Computed values

According to GGA-PBEsol, orthorhombic ZrNiSi₂ (space group Pmn2₁, #31) ((001) in-plane biaxial strain of -0.5%) has a calculated band gap of 0.00 eV. According to GGA-PBEsol, monoclinic ordered Ge₀.₅Si₀.₅O₂ (space group Pc, #7) (+1.5% uniaxial deformation along [010]) has a longest distance from O to its first shell of neighbours of 1.756 Å and a mean transverse strain of -0.134 %. According to optB86b-vdW, GeTiO3 (space group Pm-3m) has a volume of 11.6 Å³ per atom. According to GLLB-SC, trigonal Cd₃Zn₃S₅Te (space group P3m1, #156) has a mean electron mass of 0.16 electron masses. According to SevenNet-0 (machine-learned potential), Ta2O5 (space group Pmm2) (remark: doubtful) has a volume of 12.8 Å³ per atom. In the lab, Ta2O5 (Pmmm) shows a volume of 12.73 Å³/atom (diffraction). According to GLLB-SC, a 2D form of Ga₃TeSeS (isotropic in-plane strain of +3%) has a mean electron mass of 0.19 electron masses. According to vdW-DF-C09, BaSrF2I2 (space group R-3m) has a volume of 29.2 Å³ per atom. At the GGA-PBEsol level, monoclinic ordered SnS₁.₂₅Se₀.₇₅ (space group Cm, #8) (remark: doubtful) shows a hole mass (harmonic mean over directions) of 0.788 m_e.